| crystal | space group | system | method | remark | result | experimental value |
|---|---|---|---|---|---|---|
| SiC3 | Imm2 | +1% uniaxial strain along [100] | GLLB-SC | - | hole mass (harmonic mean over directions) 0.564 m_e | - |
| FeCo | R$\bar{3}$m | under 7.5 GPa pressure | PBE | - | volume 10.9 Å³/atom | FeCo (Pm-3m) at ambient pressure: volume 11.66 Å³/atom (diffraction) |
| ordered HgS$_{0.5}$Se$_{0.5}$ | R$\bar{3}$m | cell parameters taken from Cd$_2$SSe | r2SCAN | - | calculated band gap 0.00 eV | - |
| ordered Ga$_{0.5}$Al$_{0.5}$As | P$\bar{4}$m2 | - | HSE06@PBE | - | calculated smallest direct gap 1.905 eV | - |
| MoSSe | P$\bar{3}$m1 | +3% uniaxial deformation along [0001] | GFN1-xTB (tight binding) | doubtful: it relaxed to a cell whose proportions differ from the given one's by over 8% | energy relative to the unstrained cell 3.177 meV/atom; uniaxial stress, positive in tension 1.604 GPa | - |
| ordered CGe$_{0.5}$Si$_{2.5}$ | Cm | - | LDA | - | calculated band gap 0.00 eV | - |
| Li$_2$NaF$_3$ | P2/m | (010) biaxial strain, ε = +1% | PBEsol | - | energy relative to the unstrained cell 0.427 meV/atom; mean in-plane stress, positive in tension 1.255 GPa | - |
| BaSrPbZrO6 | F-43m | - | PBEsol | - | formation energy -2.57 eV/atom | - |
| hcp Re | P63/mmc | +1.5% biaxial strain in the (0001) plane | PBEsol | doubtful | mean Fermi velocity 4.677 10⁵ m/s | - |
| MoZrTi$_2$C$_4$ | P2/m | - | r2SCAN | - | density 6.319 g/cm³; mean distance to the nearest neighbour 2.187 Å; lattice constant a 5.416 Å; lattice constant b 3.131 Å; lattice constant c 5.431 Å; β of the conventional cell 109.2 ° | - |
| Hf$_2$SnBaO$_6$ | Amm2 | +1% uniaxial deformation along [100] | MACE-MPA-0+D3(BJ) (machine-learned potential) | - | energy relative to the unstrained cell 1.129 meV/atom; uniaxial stress, positive in tension 2.472 GPa | - |
| Cd6S2SeTe3 | Cm | - | PBE+D3 | doubtful: it includes the strain energy of another functional's geometry | formation energy -0.51 eV/atom | - |
| ordered WSe$_{1.5}$Te$_{0.5}$ | C2/m | - | rVV10 | - | energy relative to the Imm2 order with 36% unlike pairs 0.314 meV/atom | - |
| HfZr2TiO8 | C222 | +4.5% shear strain between [010] and [100] | rev-vdW-DF2 | - | energy relative to the unstrained cell 2.117 meV/atom; shear stress 1.154 GPa | - |
| Ca2WTeO8 | I-4 | - | r2SCAN | - | calculated smallest direct gap 3.679 eV | - |
| NbRh | Pmma | -2% uniaxial strain along [010] | SCAN | - | density of states within about 0.2 eV of the Fermi level 0.844 states/eV per atom; mean Fermi velocity 4.479 10⁵ m/s | - |
| CuFe2Co2Ni7 | P-4m2 | - | MACE-MPA-0 (machine-learned potential) | - | bulk modulus 194 GPa | - |
| MoNb$_5$N$_6$ | Amm2 | -2% uniaxial deformation along [010] | PBE | - | volume 10.5 Å³/atom | - |
| ordered Ga$_{0.75}$Al$_{0.25}$ | I4/mmm | - | PBE | - | lowest optical phonon at the zone centre (negative if imaginary) 81.24 cm⁻¹ | - |
| MoSnS$_2$Se$_2$ | P3m1 | - | LDA | doubtful: it includes the strain energy of another functional's geometry | formation energy -0.41 eV/atom | - |
| As4S3Te3 | C2/m | - | rVV10 | - | volume 26.1 Å³/atom | - |
| VNbS4 | - | sheet, +1% uniaxial strain along a shortest lattice vector | PBE | - | density of states within about 0.2 eV of the Fermi level 0.420 states/eV per atom; spin polarisation near the Fermi level -31.07 %; largest spin moment on one atom 1.025 μB; energy relative to the unstrained cell 0.715 meV/atom; uniaxial stress, positive in tension 0.841 N/m | - |
| CoLa$_2$O$_4$ | I4/mmm | - | SevenNet-l3i5 (machine-learned potential) | - | volume 13.9 Å³/atom | CoLa2O4 (Cmce): volume 13.50 Å³/atom (diffraction) |
| Ti$_2$CrN$_3$ | P$\bar{3}$m1 | - | MACE-MPA-0 (machine-learned potential) | - | lowest optical phonon at the zone centre (negative if imaginary) 152.0 cm⁻¹ | - |
| ordered Hf$_{0.4}$Zr$_{0.2}$Ti$_{0.4}$N | R3m | (0001) biaxial strain, ε = +0.75% | LDA | - | strain normal to the (0001) plane -0.606 % | - |
| Bi$_2$Pd$_2$ZrSr | R3m | -0.5% uniaxial deformation along [1$\bar{1}$00] | PBEsol | - | lattice constant c 23.96 Å; density 9.041 g/cm³; mean distance to the nearest neighbour 2.758 Å; shortest distance from Pd to its first shell of neighbours 2.607 Å; longest distance from Pd to its first shell of neighbours 3.135 Å; mean transverse strain 0.184 % | - |
| manganese telluride (MnTe) | P6$_3$/mmc | - | AM05 | doubtful | density of states within about 0.2 eV of the Fermi level 0.352 states/eV per atom | - |
| ordered Cd$_{0.5}$Zn$_{0.5}$S$_{0.5}$Se$_{0.5}$ | P3m1 | - | LDA | - | volume 22.9 Å³/atom | - |
| AlGaNAs | P3m1 | cell parameters taken from GaAlNP | LAK | - | density of states within about 0.2 eV of the Fermi level 0.062 states/eV per atom | - |
| Ge3Si | C2/m | - | PBE | - | calculated band gap 0.26 eV | - |
| Hf$_2$BiLiO$_6$ | I$\bar{4}$2m | - | PBEsol | doubtful | hole mass (harmonic mean over directions) 1.335 m_e | - |
| Pt3PdGeSi3 | Pm | +1% biaxial strain in the (010) plane | PET-MAD-S 1.6 (machine-learned potential) | - | energy relative to the unstrained cell 1.563 meV/atom; mean in-plane stress, positive in tension 1.681 GPa | - |